r2SCAN predicts that scheelite-type neodymium orthoarsenate has a volume of 13 Å³/atom.
r2SCAN gives tetragonal CdHg4Se5 (space group I-4m2, #119) a volume of 29 Å³/atom.
rev-vdW-DF2 predicts that Tb2(CN2)3 (space group C2/m) has a volume of 13 Å³/atom.
r2SCAN+U predicts that triclinic copper(II) orthovanadate (Cu3V2O8) (space group P-1, #2) has a volume of 11 Å³/atom. Experiment gives Cu3V2O8 (P-1) a volume of 11.98 Å³/atom (diffraction).